crystal & symmetry & case & lab value & method & remark & result \\
\hline
VWO5 & I4mm & - & - & DFT (r2SCAN) & - & lattice parameter a 5.095 angstrom; unit-cell edge length c 8.927 angstrom; ρ_calc 4.512 g cm⁻³; mean nearest-neighbor separation 1.817 angstrom \\
As2AlB3N6 & P3m1 & at 4 GPa & - & PBEsol+D3(BJ) & - & mean density of states in a window of roughly ±0.4 eV centred on EF 0.188 states/eV per atom \\
antiperovskite Sc3AlC & - & - & - & DFT (r2SCAN) & doubtful & mean density of states in a window of roughly ±0.2 eV centred on EF 0.133 states/eV per atom \\
Cd2Mn2SeTe3 & Cm & - & - & DFT (LDA) & - & maximum spin magnetic moment on a single atom 4.720 μB \\
tetragonal hafnium oxide & - & +1% biaxial strain in the (001) plane & unstrained HfO2 (phase not stated): band gap = 6.0 eV & DFT-PBE & - & calculated band gap 4.5 eV \\
RbInTe2 & I4/mcm & - & - & DFT-PBEsol & - & calculated Eg^dir 1.301 eV \\
Pb3ZrTi2O9 & P4mm & - & - & SevenNet-l3i5 (machine-learned potential) & - & average volume per atom 15 Å³ per atom \\
rutile germanium dioxide & - & - & band gap = 4.6 eV (rutile) & GW (G0W0 from PBE) & - & calculated band gap 2.8 eV \\
SiO2 (silica) & P6322 & at 4 GPa & - & DFT-PBE & - & (V − V0)/V0 -9.462 % \\
SnCdO2 & - & 2D slab & - & HSE06@PBE & - & calculated Eg^dir 3.380 eV \\
LaTiGa4 & P6/mmm & - & - & DFT-PBE & - & mean density of states in a window of roughly ±0.2 eV centred on EF 0.590 states/eV per atom \\
Th2S3-type titanium(III) oxide & - & - & a = 7.824, b = 2.85, c = 8.121 Å (powder, synchrotron X-ray diffraction, on the paper's own axes); Ti2O3 (R-3c): density = 4.574 g/cm³ (X-ray) & DFT-PBE & - & lattice parameter a 7.878 angstrom; unit-cell parameter b 2.853 angstrom; unit-cell edge length c 8.194 angstrom; ρ_calc 5.184 g cm⁻³; mean nearest-neighbor separation 2.053 angstrom; shortest center-to-vertex distance in the O coordination polyhedron 2.001 angstrom \\
MgZnSn2O6 & R3 & - & - & HSE06@PBE & - & calculated Eg^dir 3.903 eV \\
CrAl3O6 & R3 & at 6 GPa & - & PET-OMat-S (machine-learned potential) & - & average volume per atom 9 Å³ per atom \\
fcc rhodium & - & - & density = 12.4 g/cm³ (cubic), a = 3.803 Å (296 K, X-ray diffraction) & DFT-PBE & - & ρ_calc 12.16 g cm⁻³; mean nearest-neighbor separation 2.709 angstrom; lattice parameter a 3.831 angstrom; Rh-site bond length averaged over the 12 nearest neighbours 2.709 angstrom \\
orthorhombic lithium gallium selenide & - & - & density = 4.24 g/cm³ (single crystal, calculated from X-ray cell), a = 6.832, b = 8.237, c = 6.535 Å (diffraction, on the paper's own axes) & DFT (r2SCAN) & - & ρ_calc 4.160 g cm⁻³; mean nearest-neighbor separation 2.438 angstrom; lattice parameter a 6.873 angstrom; unit-cell parameter b 8.278 angstrom; unit-cell edge length c 6.584 angstrom; Ga-site bond length averaged over the 4 nearest neighbours 2.414 angstrom \\
GaAlP2 & P3m1 & - & - & GFN1-xTB (tight binding) & - & second-order elastic constant C44 31.13 GPa \\
Al3P2As & P3m1 & - & - & PET-OMat-S (machine-learned potential) & - & wavenumber of the lowest-lying optical phonon at the Brillouin zone centre (negative if imaginary) 74.36 cm-1 \\
HfRuPdSi2 & I-4m2 & - & - & PET-OMat-S (machine-learned potential) & - & second-order elastic constant C44 73.88 GPa; ν (Hill average) 0.299; vL (polycrystal) 5.565 km/s; vt (polycrystal) 2.978 km/s; Debye temperature from elastic constants 396.6 K \\
CoNiSi4 & P4/mmm & - & - & DFT-PBEsol & - & mean density of states in a window of roughly ±0.2 eV centred on EF 0.189 states/eV per atom \\
WSeTe & - & sheet, +2% biaxial strain in its plane & - & DFT-PBE & - & mean nearest-neighbor separation 2.636 angstrom; thickness t measured between outermost atomic centres 3.453 angstrom; shortest center-to-vertex distance in the W coordination polyhedron 2.581 angstrom; distance from W to its farthest first-shell neighbor 2.746 angstrom \\
ZrTiSi2 & Pmc21 & +2% uniaxial strain along [001] & - & PET-OMat-S (machine-learned potential) & - & strain energy 3.132 meV/atom; uniaxial stress (tension positive) 3.039 GPa \\
Sc2O3 & R-3c & - & - & DFT (r2SCAN) & - & electron band mass 1.67 mₑ \\
InBNSb & R3m & - & - & PBE+D3(BJ) & - & mean density of states in a window of roughly ±0.2 eV centred on EF 0.126 states/eV per atom \\